Calculated properties

formula  symmetry  system  experiment  theory  remark  result
BeSiCS  -  freestanding sheet  -  PBE+D3  -  ΔHf 0.2 eV/atom
SnSb2Se2Te2  -  sheet  -  HSE06@PBE  doubtful  valence band maximum below the vacuum level 5.0 eV
SnGaCu₆  P6̄m2  1/1 SL  -  DFT (r2SCAN)  doubtful: it includes the strain energy of another functional's geometry  ΔHf 0.0 eV/atom
HfSTe  -  freestanding sheet, two monolayers stacked with a 180° twist, tellurium above tellurium  -  optB86b-vdW  -  density of states within about 0.2 eV of the Fermi energy 0.228 states/eV per atom
LT-PtTiGe  -  -  -  MACE-MPA-0 (machine-learned potential)  -  atomic volume 18 Å^3/atom
ordered CdS₀.₅Te₀.₂₅Se₀.₂₅  Pm  1/1 SL  -  PET-MAD-S 1.6 (machine-learned potential)  -  atomic volume 28 Å^3/atom
SnCsP  P6₃mc  -  -  PET-OMAD-S (machine-learned potential)  -  second-order elastic constant C44 19.28 GPa; highest zone-center phonon frequency of the computed cell 284.8 1/cm; polycrystalline Poisson's ratio ν (Hill average) 0.265; polycrystalline longitudinal sound velocity 3.319 km s⁻¹; transverse acoustic velocity vT in polycrystalline form 1.876 km s⁻¹; Debye temperature from elastic constants 194.8 K
ordered CdPbS₀.₅Se₀.₅Te  P1  2/2 SL  -  DFT (PBE)  -  ΔHf -0.4 eV/atom
Nb2AsP  Imm2  -  -  DFT (PBE)  -  density of states within about 0.4 eV of the Fermi energy 0.296 states/eV per atom
RuCoZnSi  F-43m  -  -  DFT (LDA)  doubtful: it includes the strain energy of another functional's geometry  ΔHf -0.4 eV/atom
BiNbLi₂O₆  R3̄  1/1 SL  -  SevenNet-0 (machine-learned potential)  -  Debye temperature from elastic constants 458.4 K
Bi₂S₃  -  freestanding sheet, parallel bilayer, S-on-S stacking  -  SCAN  -  theoretical minimum vertical band gap 1.361 eV
ordered Cs₀.₅Rb₀.₅CaYTe₃  C2/m  2/2 SL  -  DFT (PBE)  -  electron effective mass m* 0.84 m0
CsLuS2  R-3m  -  -  DFT (PBEsol)  -  electron effective mass m* 0.42 m0
Zn₆SSe₅  Cm  -  -  DFT (PBE)  -  ΔHf -0.7 eV/atom
A-type Y₂O₃  P3̄m1  -  Y2O3 (cubic, Ia-3): density = 5.03 g/cm³ (X-ray density)  DFT (PBEsol)  -  volumetric mass density 5.660 g/cm³; mean nearest-neighbour (NN) spacing 2.257 Å; a-axis length 3.637 Å; cell length c 5.783 Å; mean bond length at the Y site for 7-fold coordination 2.356 Å
TaS₂  -  freestanding sheet  -  r²SCAN+D3(BJ)  -  theoretical energy gap 0.0 eV
AgNaCl₂  P4/nmm  2/2 SL  -  DFT (r2SCAN)  -  hole effective mass (harmonic mean over directions) 0.755 m0
SnPbSi2CGe3  Pm  2 + 2 superlattice  -  MACE-MPA-0 (machine-learned potential)  -  atomic volume 23 Å^3/atom
ordered Cd₀.₅Mg₀.₂₅Zn₀.₂₅O  P4̄m2  1/1 SL  -  r²SCANh  -  theoretical energy gap 1.6 eV
AlGaN2  P-4m2  3 + 3 superlattice  -  DFT (PBEsol)  -  atomic volume 11 Å^3/atom
Bi₂Mg₂Ca  P3̄m1  -  hole mass = 0.46 m_e (single crystal, density-of-states mass from room-temperature Seebeck and Hall data)  DFT (PBE)  -  hole effective mass (harmonic mean over directions) 0.093 m0
SnZrSrBaO₆  Pmmm  1/1 SL  -  MACE-MPA-0 (machine-learned potential)  -  atomic volume 15 Å^3/atom
ZrNBr  -  freestanding sheet  -  PET-OMat-S+D3(BJ) (machine-learned potential)  -  ΔHf -1.9 eV/atom